DFT results

InGaSe2 (indium gallium selenide) [P4/mmm, tetragonal] was studied in PET-MAD-S 1.6 (machine-learned potential), where its arithmetic mean of the Voigt and Reuss shear moduli equals 23.32 GPa, its Young's modulus (Voigt–Reuss–Hill average) equals 61.17 GPa, its elastic stiffness c11 equals 85.53 GPa, its elastic stiffness c12 equals 41.10 GPa, its elastic stiffness c13 equals 35.65 GPa and its elastic stiffness c33 equals 90.84 GPa.

Within SevenNet-0 (machine-learned potential), In4AlP4As [Cm, monoclinic] is found to have an arithmetic mean of the Voigt and Reuss shear moduli of 27.60 GPa and a Young's modulus (Voigt–Reuss–Hill average) of 71.58 GPa.

Within LDA, BN [P-6m2] is found to have an arithmetic mean of the Voigt and Reuss shear moduli of 99.10 GPa, a Young's modulus (Voigt–Reuss–Hill average) of 242.3 GPa, an elastic stiffness c11 of 931.7 GPa, an elastic stiffness c12 of 226.5 GPa and an elastic stiffness c13 of 0.56 GPa. In the lab, BN (cubic, F-43m) shows a shear modulus of 405 GPa (polycrystal, 298 K). In the lab, BN (hexagonal, P63/mmc) shows a Young's modulus of 85.91 GPa (ceramic, 296 K, hot-pressed, anisotropic, parallel direction).

Within SevenNet-0 (machine-learned potential), Mg2HfSiO6 [R3, rhombohedral] is found to have an arithmetic mean of the Voigt and Reuss shear moduli of 82.17 GPa, a Young's modulus (Voigt–Reuss–Hill average) of 209.5 GPa, an elastic stiffness c11 of 323.0 GPa, an elastic stiffness c12 of 139.0 GPa, an elastic stiffness c13 of 73.49 GPa and an elastic stiffness c33 of 221.7 GPa.

Within LDA, In2AlPSb2 [I-4m2, tetragonal] is found to have an arithmetic mean of the Voigt and Reuss shear moduli of 28.92 GPa, a Young's modulus (Voigt–Reuss–Hill average) of 74.10 GPa, an elastic stiffness c11 of 101.1 GPa, an elastic stiffness c12 of 25.03 GPa and an elastic stiffness c13 of 43.09 GPa.

MgZnSn2O6 (magnesium zinc tin oxide) [R3, rhombohedral] was studied in SevenNet-0 (machine-learned potential), where its arithmetic mean of the Voigt and Reuss shear moduli equals 51.11 GPa, its Young's modulus (Voigt–Reuss–Hill average) equals 137.0 GPa, its elastic stiffness c11 equals 254.9 GPa, its elastic stiffness c12 equals 124.8 GPa, its elastic stiffness c13 equals 88.90 GPa and its elastic stiffness c33 equals 194.0 GPa.

BP (boron monophosphide) [P6_3/mmc, hexagonal] (pressurized to 3 GPa) was studied in rev-vdW-DF2, where its arithmetic mean of the Voigt and Reuss shear moduli equals 56.43 GPa, its Young's modulus (Voigt–Reuss–Hill average) equals 140.8 GPa, its elastic stiffness c11 equals 442.7 GPa, its elastic stiffness c12 equals 139.8 GPa, its elastic stiffness c13 equals 2.93 GPa and its elastic stiffness c33 equals 57.40 GPa. Measurements on BP (F-43m) at ambient pressure find a shear modulus of 136 GPa and a Young's modulus of 362 GPa (polycrystal, nanoindentation).

AlZrN2 (aluminum zirconium nitride) [R-3m, rhombohedral] was studied in PET-MAD-S 1.6 (machine-learned potential), where its arithmetic mean of the Voigt and Reuss shear moduli equals 146.2 GPa, its Young's modulus (Voigt–Reuss–Hill average) equals 364.4 GPa, its elastic stiffness c11 equals 438.2 GPa, its elastic stiffness c12 equals 169.6 GPa, its elastic stiffness c13 equals 95.56 GPa and its elastic stiffness c33 equals 555.1 GPa.

Within MACE-MPA-0 (machine-learned potential), L12 TiPt3 [Pm-3m, cubic] is found to have an arithmetic mean of the Voigt and Reuss shear moduli of 112.0 GPa, a Young's modulus (Voigt–Reuss–Hill average) of 292.4 GPa, an elastic stiffness c11 of 370.4 GPa, an elastic stiffness c12 of 190.7 GPa, an elastic stiffness c44 of 129.8 GPa and a Poisson's ratio (Voigt–Reuss–Hill average) of 0.305.

Within GFN1-xTB (tight binding), intermetallic TaW7 [Cmmm, orthorhombic] is found to have an arithmetic mean of the Voigt and Reuss shear moduli of 139.0 GPa, a Young's modulus (Voigt–Reuss–Hill average) of 357.9 GPa, a Poisson's ratio (Voigt–Reuss–Hill average) of 0.288, a longitudinal sound velocity vl (polycrystalline) of 5.106 km/s, a vt (polycrystal) of 2.787 km/s and a Debye temperature from elastic wave velocities of 359.7 K.

Within PBEsol+D3, cubic rubidium cadmium trichloride [Pm-3m, cubic] is found to have an arithmetic mean of the Voigt and Reuss shear moduli of 19.50 GPa, a Young's modulus (Voigt–Reuss–Hill average) of 50.91 GPa, an elastic stiffness c11 of 83.09 GPa, an elastic stiffness c12 of 23.82 GPa and an elastic stiffness c44 of 14.65 GPa.

AlSb (aluminium antimonide) [F-43m, cubic] (lattice fixed to that of GaSb) was studied in optB86b-vdW, where its arithmetic mean of the Voigt and Reuss shear moduli equals 28.63 GPa, its Young's modulus (Voigt–Reuss–Hill average) equals 73.43 GPa, its elastic stiffness c11 equals 82.26 GPa, its elastic stiffness c12 equals 43.27 GPa and its elastic stiffness c44 equals 37.04 GPa. Experimentally, unstrained AlSb (F-43m) has a C11 of 88 GPa and a C12 of 44.27 GPa (single crystal, 300 K). Experimentally, unstrained AlSb (sphalerite, F-43m) has a C44 of 41.55 GPa (300 K, ultrasonic wave propagation). Experimentally, unstrained AlSb (zincblende, F-43m) has a shear modulus of 31.1 GPa (isotropic polycrystal average) and a Young's modulus of 79.4 GPa (isotropic polycrystal average).

CdMgS2 (cadmium magnesium sulfide) [P3m1, trigonal] was studied in PET-OMat-S (machine-learned potential), where its arithmetic mean of the Voigt and Reuss shear moduli equals 18.17 GPa, its Young's modulus (Voigt–Reuss–Hill average) equals 49.04 GPa, its elastic stiffness c11 equals 79.28 GPa, its elastic stiffness c12 equals 45.16 GPa, its elastic stiffness c13 equals 38.44 GPa and its elastic stiffness c33 equals 85.32 GPa.

LuTiSi2O7 [C2/c] was studied in SevenNet-l3i5 (machine-learned potential), where its arithmetic mean of the Voigt and Reuss shear moduli equals 44.94 GPa, its Young's modulus (Voigt–Reuss–Hill average) equals 122.7 GPa, its Poisson's ratio (Voigt–Reuss–Hill average) equals 0.365, its longitudinal sound velocity vl (polycrystalline) equals 6.568 km/s, its vt (polycrystal) equals 3.028 km/s and its Debye temperature from elastic wave velocities equals 443.1 K.

Within LDA, wurtzite gallium mononitride [P6_3mc, hexagonal] is found to have an arithmetic mean of the Voigt and Reuss shear moduli of 111.4 GPa, a Young's modulus (Voigt–Reuss–Hill average) of 281.6 GPa, an elastic stiffness c11 of 360.3 GPa, an elastic stiffness c12 of 135.4 GPa and an elastic stiffness c13 of 98.76 GPa. Experimentally, it has a shear modulus of 118 GPa, a Young's modulus of 308 GPa (single crystal), a C11 of 390 GPa (wurtzite, single crystal, bulk), a C12 of 145 GPa (wurtzite, single crystal, bulk) and a C13 of 106 GPa (wurtzite).

Within PBEsol, GaAl2Sb3 (gallium aluminum antimonide) [P3m1, trigonal] is found to have an arithmetic mean of the Voigt and Reuss shear moduli of 29.53 GPa, a Young's modulus (Voigt–Reuss–Hill average) of 74.75 GPa, an elastic stiffness c11 of 97.76 GPa, an elastic stiffness c12 of 33.74 GPa and an elastic stiffness c13 of 28.09 GPa.

Within r²SCAN, rutile GeO2 [P42/mnm] is found to have an arithmetic mean of the Voigt and Reuss shear moduli of 146.9 GPa, a Young's modulus (Voigt–Reuss–Hill average) of 368.1 GPa, an elastic stiffness c11 of 323.4 GPa, an elastic stiffness c12 of 182.4 GPa and an elastic stiffness c13 of 177.8 GPa. As measured, it has a shear modulus of 150 GPa (tetragonal, isotropic average), a Young's modulus of 378 GPa (tetragonal), a C11 of 337.2 GPa (rutile structure, 298 K), a C12 of 188.2 GPa (single crystal, ultrasonics) and a C13 of 187.4 GPa (rutile structure, 298 K).

Nb2RuFe [P4/mmm] was studied in MACE-MPA-0 (machine-learned potential), where its arithmetic mean of the Voigt and Reuss shear moduli equals 42.51 GPa, its Young's modulus (Voigt–Reuss–Hill average) equals 119.2 GPa, its elastic stiffness c11 equals 237.5 GPa, its elastic stiffness c12 equals 181.1 GPa, its elastic stiffness c13 equals 183.3 GPa and its elastic stiffness c33 equals 241.8 GPa.

Within SevenNet-l3i5 (machine-learned potential), intermetallic BaAl2 [Fd-3m, cubic] is found to have an arithmetic mean of the Voigt and Reuss shear moduli of 17.82 GPa, a Young's modulus (Voigt–Reuss–Hill average) of 47.31 GPa, an elastic stiffness c11 of 70.38 GPa, an elastic stiffness c12 of 33.41 GPa, an elastic stiffness c44 of 17.38 GPa and a Poisson's ratio (Voigt–Reuss–Hill average) of 0.328.

Hg3ZnTe4 [P-4m2] was studied in LDA, where its arithmetic mean of the Voigt and Reuss shear moduli equals 16.77 GPa, its Young's modulus (Voigt–Reuss–Hill average) equals 45.16 GPa, its elastic stiffness c11 equals 75.18 GPa, its elastic stiffness c12 equals 29.05 GPa, its elastic stiffness c13 equals 42.29 GPa and its elastic stiffness c33 equals 62.44 GPa.

Within PET-OMAD-S (machine-learned potential), Ru3Sb4 (ruthenium antimonide) [C2/m, monoclinic] is found to have an arithmetic mean of the Voigt and Reuss shear moduli of 50.98 GPa and a Young's modulus (Voigt–Reuss–Hill average) of 135.4 GPa.

intermetallic Ru2NiAl [Fm-3m, cubic] was studied in SevenNet-l3i5 (machine-learned potential), where its arithmetic mean of the Voigt and Reuss shear moduli equals 56.79 GPa, its Young's modulus (Voigt–Reuss–Hill average) equals 157.8 GPa, its elastic stiffness c11 equals 269.7 GPa, its elastic stiffness c12 equals 222.2 GPa, its elastic stiffness c44 equals 100.5 GPa and its Poisson's ratio (Voigt–Reuss–Hill average) equals 0.390.

Within SevenNet-0 (machine-learned potential), Zr3GeO8 [R-3m, rhombohedral] is found to have an arithmetic mean of the Voigt and Reuss shear moduli of 79.80 GPa, a Young's modulus (Voigt–Reuss–Hill average) of 212.5 GPa, an elastic stiffness c11 of 311.7 GPa, an elastic stiffness c12 of 150.3 GPa, an elastic stiffness c13 of 172.4 GPa and an elastic stiffness c33 of 279.7 GPa.

rhombohedral tungsten(IV) sulfide was studied in rev-vdW-DF2, where its arithmetic mean of the Voigt and Reuss shear moduli equals 42.30 GPa, its Young's modulus (Voigt–Reuss–Hill average) equals 102.5 GPa, its elastic stiffness c11 equals 244.3 GPa, its elastic stiffness c12 equals 54.68 GPa and its elastic stiffness c13 equals 13.80 GPa. Measurements on WS2 (P63/mmc) find a Young's modulus of 302.4 GPa (monolayer).